Computed values

Formula  Symmetry  System  Theory  Remark  Result  lab value
RhPtO4 (rhodium platinum oxide)  Pmmm  +2.4% biaxial strain in the (001) plane, other dimensions held  SevenNet-0 (machine-learned potential)  -  energy relative to the unstrained cell 23.01 meV/atom; mean in-plane stress, positive in tension 13.13 GPa  -
Li2HfWO6 (lithium hafnium tungsten oxide)  R3  -  DFT (PBE)  doubtful  electron effective mass 1.26 m_e  -
YTaBr2Cl6  P1  +0.5% uniaxial strain along [001]  PBE+D3(BJ)  -  volume 29.4 Å³/atom  -
MgCdZn2O4 (magnesium cadmium zinc oxide)  Amm2  -  DFT (PBEsol)  -  theoretical band gap 0.66 eV  -
Hg2Mg2SeSTe2  Pmm2  -  PW91  -  hole mass (harmonic mean over directions) 0.177 m_e  -
rock-salt TaC  Fm-3m  +3% uniaxial strain along [001], other dimensions held  DFT (PBE)  doubtful  energy relative to the unstrained cell 21.99 meV/atom  -
ZrTi3Si4 (zirconium titanium silicide)  Pm  -  DFT (PBE)  -  volume 15.7 Å³/atom  -
InLiMoO4 (indium lithium molybdenum oxide)  Cm  -  DFT (PBEsol)  -  volume 17.9 Å³/atom  -
TiZnGa2  P4/mmm  +1.5% uniaxial strain along [001]  DFT-LDA  -  density of states within about 0.2 eV of the Fermi level 0.311 states/eV per atom; mean Fermi velocity 6.271 10⁵ m/s  -
Cd3PAs  Pmm2  on the lattice of Cd3PSb  DFT (PBEsol)  -  density of states within about 0.2 eV of the Fermi level 0.165 states/eV per atom  -
CoF3 (cobalt fluoride)  R-3c  -  DFT (PBEsol)  doubtful: it includes the strain energy of another functional's geometry  formation energy -1.70 eV/atom  formation enthalpy = -193.8 kcal/mol (298 K)
Ta3Mo  P4/mmm  -2.25% biaxial strain in the (001) plane  DFT-LDA  -  theoretical band gap 0.00 eV  -
hexagonal CdTe  -  -  PET-MAD-S 1.6+D3(BJ) (machine-learned potential)  -  shear modulus (Hill average) 12.85 GPa; Young's modulus (Hill average) 34.82 GPa; elastic constant C11 58.42 GPa; elastic constant C12 32.96 GPa; elastic constant C13 27.52 GPa; elastic constant C33 67.16 GPa  CdTe (F-43m): shear modulus = 13.9 GPa (polycrystal); CdTe (cubic, F-43m): Young's modulus = 36.52 GPa
Ni4MgSi  P-6m2  -  SevenNet-l3i5 (machine-learned potential)  -  formation energy -0.31 eV/atom  -
AlB3N2As2  P3m1  -  r2SCAN+rVV10  -  density 4.112 g/cm³; mean distance to the nearest neighbour 1.870 Å; lattice constant a 3.100 Å; lattice constant c 11.51 Å; mean distance from the Al site to its 3 nearest neighbours 1.814 Å  -
In3GaSe3S  P3m1  +2% biaxial strain in the (0001) plane  PBE+D3(BJ)  -  lattice constant a 3.999 Å; lattice constant c 16.20 Å; density 5.056 g/cm³; mean distance to the nearest neighbour 2.600 Å; shortest distance from S to its first shell of neighbours 2.562 Å; longest distance from S to its first shell of neighbours 2.562 Å  -
PrB6 (praseodymium boride)  Pm-3m  -  MACE-MPA-0 (machine-learned potential)  not the ground state  lowest optical phonon at the zone centre (negative if imaginary) 83.85 cm⁻¹  -
Fe-Co-Ni compound Fe2CoNi  P4/mmm  -2% biaxial strain in the (001) plane  PET-OMat-S (machine-learned potential)  -  energy relative to the unstrained cell 4.580 meV/atom; mean in-plane stress, positive in tension -2.652 GPa  -
Mn-Fe-Ni compound MnFeNi2  Pmmm  +1% biaxial strain in the (100) plane  RPBE  -  density of states within about 0.2 eV of the Fermi level 0.797 states/eV per atom; spin polarisation near the Fermi level -49.26 %; largest spin moment on one atom 3.288 μB  -
rhombohedral Sb  R-3m  -  vdW-DF2  doubtful: it relaxed to a cell whose proportions differ from the given one's by over 8%  volume 38.4 Å³/atom  volume = 30.21 Å³/atom (299 K, diffraction)
Si3GeO8  C2  -  DFT (PBEsol)  -  density 2.668 g/cm³; mean distance to the nearest neighbour 1.633 Å; lattice constant a 7.115 Å; lattice constant b 7.110 Å; lattice constant c 7.011 Å; β of the conventional cell 90.26 °  -
NbMoS3Se  -  atomically thin sheet, +0.75% uniaxial strain along a shortest lattice vector  GFN1-xTB (tight binding)  -  density of states within about 0.2 eV of the Fermi level 0.826 states/eV per atom; energy relative to the unstrained cell 0.439 meV/atom; uniaxial stress, positive in tension 0.475 N/m  -
RuNbN2  I41/amd  -  MACE-MPA-0 (machine-learned potential)  -  lowest optical phonon at the zone centre (negative if imaginary) -121.0 cm⁻¹  -
V2CoNiSi8 (vanadium cobalt nickel silicide)  R3m  -  DFT (PBE)  -  density of states within about 0.4 eV of the Fermi level 0.453 states/eV per atom  -
SrAl2SnO6 (strontium aluminum tin oxide)  I-42m  -  r2SCAN meta-GGA  -  electron effective mass 0.37 m_e  -
MoTaS2Se2  P-6m2  -  PBE+D3(BJ)  -  formation energy -0.86 eV/atom  -
ZrHf2S4Se2  P3m1  -  PET-OMat-S+D3(BJ) (machine-learned potential)  -  shear modulus (Hill average) 28.14 GPa; Young's modulus (Hill average) 68.74 GPa; elastic constant C11 129.3 GPa; elastic constant C12 29.86 GPa; elastic constant C13 11.04 GPa; elastic constant C33 51.06 GPa  -
Ca2FeO3Cl  -  sheet  DFT (PBE)  -  magnetic moment 0.60 μB/atom  -
NaSb2NbO6  P4mm  at 4 GPa  r2SCAN+rVV10  -  electron effective mass 0.56 m_e  -
TaSnPtS6  P3m1  -  rev-vdW-DF2  -  lattice constant a 3.537 Å; lattice constant c 16.94 Å; density 6.217 g/cm³; mean distance to the nearest neighbour 2.486 Å; shortest distance from Sn to its first shell of neighbours 2.555 Å; longest distance from Sn to its first shell of neighbours 2.556 Å  -
Fe-Sn compound Fe3Sn  Pm-3m  -  r2SCAN meta-GGA  -  volume 14.0 Å³/atom  Fe3Sn (P63/mmc): volume = 13.98 Å³/atom (diffraction)
wurtzite BeO  P63mc  +3% uniaxial strain along [0001], other dimensions held  DFT (PBEsol)  -  static dielectric constant 7.4  unstrained BeO (P63mc): static permittivity = 6.4 (ceramic, 298 K)